PBE+D4 gives In4P2AsSb (P-4m2, No. 115) (at 4 GPa) a V/N of 27.0 A^3/atom. PET-MAD-S 1.6 (machine-learned potential) gives D022 VAl3 (+2.4% biaxial strain in the (001) plane) a frequency of the lowest Γ-point optical mode (negative values denote imaginary frequencies) of 245.3 cm⁻¹. SevenNet-0 (machine-learned potential) gives Sr2TiRuO6 (P4/mmm, No. 123) (-1.5% biaxial strain in the (001) plane) a strain energy per atom of 4.974 meV per atom and an average in-plane stress (σxx + σyy)/2 (tensile > 0) of -4.439 GPa. PET-OMat-S (machine-learned potential) gives GeSi2C2Sn (Imm2, No. 44) (-0.75% biaxial strain in the (010) plane) a strain energy per atom of 1.393 meV per atom and an average in-plane stress (σxx + σyy)/2 (tensile > 0) of -1.970 GPa. LDA gives MoReS3Te (P3m1, No. 156) a density of states within about 0.2 eV of the Fermi energy of 0.354 states/eV per atom. optB86b-vdW gives Mg5Sn2O7 (C2/m) (on the lattice of Mg5Zn2O7) a mh* (harmonic average over directions) of 0.662 m_0. GGA-PBE predicts that YInN2 (R-3m, No. 166) (on the lattice of ScInN2) has a stiffness matrix element C33 of 401.1 GPa, a stiffness matrix element C44 of 106.5 GPa, a VRH Poisson's ratio of 0.299, a vL (polycrystal) of 7.348 km s⁻¹, a S-wave velocity of the polycrystalline material of 3.931 km s⁻¹ and an elastic Debye temperature θD of 566.5 K. B3PW91 gives zinc-blende GaP a calculated band gap of 2.72 eV. Experimentally, it has a band gap of 2.35 eV (an indirect gap, at 1.3 K). GGA-PBEsol predicts that NiRu (P4/mmm) has a stiffness matrix element C13 of 226.4 GPa, a stiffness matrix element C33 of 375.8 GPa, a stiffness matrix element C44 of 196.4 GPa, a VRH Poisson's ratio of 0.298, a vL (polycrystal) of 6.479 km s⁻¹ and a S-wave velocity of the polycrystalline material of 3.477 km s⁻¹. HSE06@PBE gives a 2D form of In2SeS (remark: doubtful) an electron affinity (EA) of 4.17 eV. GGA-PBEsol gives GeSi2O6 (C2, No. 5) (-1% biaxial strain in the (001) plane) a strain energy per atom of 0.918 meV per atom and an average in-plane stress (σxx + σyy)/2 (tensile > 0) of -0.767 GPa. PBE+D3(BJ) predicts that AgGaS2 (P-6m2) has a V/N of 22.8 A^3/atom. In the lab, AgGaS2 (I-42d) shows a volume of 21.15 Å³/atom (diffraction).